compound  symmetry  system  functional  remark  result  experiment
hexagonal ZrAuGa  P63mc  -  HSE06 hybrid DFT  doubtful: it includes the strain energy of another functional's geometry  energy relative to the F-43m phase -61.03 meV atom⁻¹  -
rhombohedral LuC3O6H3  R3m  -  DFT (PBEsol)  without LO-TO splitting  highest optical phonon frequency at Γ 2952 cm^-1  -
rhombohedral In5Ga2P5As2  R3m  at 3 GPa  r2SCAN meta-GGA  -  V/N 24 A^3/atom  -
monoclinic Mg2Cd2Zn2Te5Se  Pm  -  PET-OMat-S (machine-learned potential)  -  V/N 32 A^3/atom  -
tetragonal BaYTe2F  P4/mmm  -  PBEsol0  -  calculated band-gap energy 2.1 eV  -
VRu2Zn  P4/mmm  at 4 GPa  PET-OMAD-S (machine-learned potential)  -  V/N 13 A^3/atom  -
corundum-type V2O3  R-3c  -1.2% biaxial strain in the (10-10) plane  HSE06 hybrid DFT  doubtful  calculated band-gap energy 1.1 eV  unstrained V2O3 (monoclinic, antiferromagnetic insulator, C2/c): band gap 0.75 eV (single crystal, optical conductivity)
orthorhombic GeSiO4  Cmmm  -0.8% biaxial strain in the (010) plane  MN12-SX  -  calculated band-gap energy 5.4 eV  -
Ca2N2S  C2/c  -  r2SCAN meta-GGA  -  ΔHf -1.3 eV per atom  -
tetragonal HfTiIr2Cu2Ga2  P-4m2  -  r2SCAN meta-GGA  -  V/N 15 A^3/atom  -
trigonal ScSnTe3  P-31m  -  rVV10  without LO-TO splitting  highest optical phonon frequency at Γ 214 cm^-1  -
hexagonal BaNi3Li2  P6/mmm  -  AM05  -  ΔHf 0.2 eV per atom  -
orthorhombic Br3F  Cmc21  at 2 GPa  SCAN+rVV10  -  V/N 24 A^3/atom  -
tetragonal AlGa2PAs2  I-4m2  -  GFN1-xTB (tight binding)  -  V/N 23 A^3/atom  -
cubic ZrFe4Au  F-43m  -1.5% biaxial strain in the (001) plane, other dimensions held  DFT (PBEsol)  -  DOS near EF (about ±0.2 eV) 1.035 states/eV per atom; spin polarization ratio near the Fermi energy -44.88 %; maximum site-projected spin moment 1.899 μ_B; E(ε) − E(0) 8.710 meV atom⁻¹; mean in-plane stress σ∥ (positive = tensile) -6.876 GPa  -
beta-Cu2HgI4  I-42m  -3% uniaxial strain along [001]  GFN1-xTB (tight binding)  -  E(ε) − E(0) 1.973 meV atom⁻¹; axial stress under uniaxial loading (tensile positive) -0.615 GPa  -